Cu3AsS4 (Pmn21) | hybrid DFT (HSE06) | theoretical band gap: 0.94 eV [measured: band gap 1.24 eV]
La$_{4}$HfN$_{5}$ (C2/m, no. 12) | DFT (r2SCAN) | bulk modulus B$_{0}$: 129 GPa
Na2Ti6O13 (C2/m) | G₀W₀@r2SCAN | theoretical lowest direct QP bandgap (G0W0, before subtracting the exciton binding energy): 4.96 eV
TaSbO$_{5}$ (Cc, no. 9) | r2SCAN+rVV10 | bulk modulus B$_{0}$: 149 GPa
orthorhombic DyNi2Ga (Pnma) | DFT (r2SCAN) | shear modulus: 37 GPa | Young's modulus (Y): 100 GPa
InHf$_{4}$N$_{3}$ (R3m, no. 160) | DFT (r2SCAN) | shear modulus: 130 GPa | Young's modulus (Y): 320 GPa
Lu$_{3}$Au$_{3}$Sb$_{4}$ (I$\bar{4}$3d, no. 220) | phonons at Γ and the response to a field (r2SCAN) | relative permittivity ε$_{r}$ (static, AMSET input): 33.5 | effective polar phonon energy: 12 meV
Mg$_{2}$WO$_{5}$ (Cmcm, no. 63), (001) face | DFT (r2SCAN) | surface energy per unit area: 0.74 J/m²
NaSrP (P$\bar{6}$2m, no. 189) | DFT (r2SCAN) | ρ$_{calc}$: 3.10 g/cm³ | decomposition energy ΔE$_{d}$ (compound minus competing phases): -82 meV atom⁻¹ | cohesive energy per atom: 3.08 eV per atom
Hg$_{2}$GeTe$_{4}$ (I$\bar{4}$, no. 82) | r2SCAN+D4 | shear modulus: 16 GPa | Young's modulus (Y): 41 GPa
Al$_{5}$C$_{3}$N (P6$_{3}$/mmc, no. 194) | hybrid DFT (HSE06) | maximum directional lattice thermal conductivity κ$_{lat}$ at T = 300 K (BTE with HSE06 force constants): 18.08 W/mK | bulk-normalised phonon thermal conductivity κ$_{ph}$/κ$_{ph}$,bulk at grain size d = 50 nm and T = 300 K (HSE06): 56.3 %
Ti2Sn3 (Cmce) | r2SCAN+rVV10 | bandwidth of hyperbolic dispersion: 0.00 eV | CIE 1976 a,b chroma: 3 | lightness in CIE L*a*b* colour space: 78 | a*: 0.00 | b*: 3 | minimum ħω_p over polarizations: 1.71 eV
scandium digermanate (Sc$_{2}$Ge$_{2}$O$_{7}$) (Fd$\bar{3}$m, no. 227) | r2SCAN0 | ε$_{inf}$: 3.88 | wavenumber of the lowest optical phonon at the Γ point: 35 cm-1 | highest zone-centre vibrational frequency including the LO shift: 883 cm-1
Mg2Al2Se4S (P3m1) | an optimally tuned hybrid (PBE-based) | tuned SR EXX fraction: 40.0 % | WF spread Ω for the orbital used to tune the hybrid: 2.23 Å²
Hf$_{3}$O (R$\bar{3}$c, no. 167) | r2SCAN, from the Fermi surface | average plasma frequency ω$_{p}$: 2.17 eV
Li$_{3}$Sc$_{5}$S$_{8}$ (R$\bar{3}$m, no. 166) | isotropic Eliashberg theory in r2SCAN | superconducting transition temperature from isotropic Eliashberg theory: 0.0 K
Zn$_{2}$VO$_{4}$ (P4$_{1}$22, no. 91) | r2SCAN+rVV10 (remark: the magnetic order is undecided) | magnetic moment per atom: 0.14 μB/atom
lead disulfide (PbS$_{2}$) (P$\bar{3}$m1, no. 164), temperature: 300, mass of: Pb, mass: 118.7 | Boltzmann equation in r2SCAN+rVV10, with Pb's mass set to 118.7 | κ$_{l}$,avg (300 K, BTE, r2SCAN, mass of one element modified): 4.67 W/mK | largest principal value of the r2SCAN BTE lattice thermal conductivity tensor at 300 K with the mass of one element artificially altered: 6.25 W/mK | r2SCAN BTE phonon thermal conductivity κ$_{ph}$ in the direction of poorest heat conduction at 300 K, with one element assigned a different mass: 1.52 W/mK | ratio of κ$_{ph}$ along the most conductive direction to that along the least conductive at 300 K with one element assigned a different mass (Boltzmann transport, r²SCAN meta-GGA): 4.12 | isotopically pure average lattice thermal conductivity at 300 K (r2SCAN, BTE, one element's mass changed): 4.68 W/mK | mean relative phonon linewidth at 300 K (BTE, r2SCAN, one element's mass changed): 3.50 %
Li$_{4}$Ag$_{4}$Sn (I4/mmm, no. 139) | r2SCAN+rVV10 | spin polarization of the current (negative for minority spin): 0.00 % | rms Fermi velocity: 8.53 10⁵ m/s | minimum directional plasma frequency: 5.61 eV | electron mean free path–resistivity product λρ_0: 14.0 10⁻¹⁶ Ω m² | resistivity × electron MFP, best axis: 12.3 10⁻¹⁶ Ω m² | ρ$_{0λ}$ along the worst transport axis: 15.1 10⁻¹⁶ Ω m²
Au$_{4}$InSb$_{3}$ (Cmmm, no. 65) | r2SCAN+rVV10 | shear modulus: 21 GPa | Young's modulus (Y): 58 GPa
Ba$_{3}$Fe$_{2}$O$_{6}$ (I4/mmm, no. 139) | r2SCAN+U | theoretical direct gap E$_{g}$^dir: 2.13 eV
Na3MoO3F3 (R3) | r2SCAN with independent particles and HSE06's gap | ν$_{d}$: 31.0 | polarization-dependent absorption edge shift: 0.17 eV | IPA optical dielectric constant: 2.84 | theoretical maximum solar cell efficiency for a film 500 nm thick: 0.0 % | α at λ = 589 nm: 0.00 per μm
VBO$_{4}$ (I$\bar{4}$, no. 82) | r2SCAN+rVV10 | ΔH$_{f}$: -2.50 eV per atom
Sc$_{2}$SbTe (P6$_{3}$/mmc, no. 194) | r2SCAN, with independent particles | film extinction coefficient at 365 nm: 1.79 | refractive index n of the film at 365 nm: 2.84